{"formula": "tetragonal Ir3Ta", "sg": "I4/mmm", "xc": "r2SCAN+D3(BJ)", "volume per atom [Å³ per atom]": 14.7, "expt.": "Ir3Ta (Pm-3m): volume = 14.67 Å³/atom (diffraction)"}
{"formula": "hexagonal AlMg2Rh", "sg": "P63/mmc", "xc": "OFR2", "volume per atom [Å³ per atom]": 17.2}
{"formula": "cubic Co2Pu", "sg": "Fd-3m", "xc": "r2SCAN", "remark": "doubtful", "volume per atom [Å³ per atom]": 14.7, "expt.": "volume = 14.55 Å³/atom (diffraction)"}
{"formula": "monoclinic Co2Ni5Pt5", "sg": "C2/m", "xc": "SevenNet-0 (machine-learned potential)", "volume per atom [Å³ per atom]": 13.0}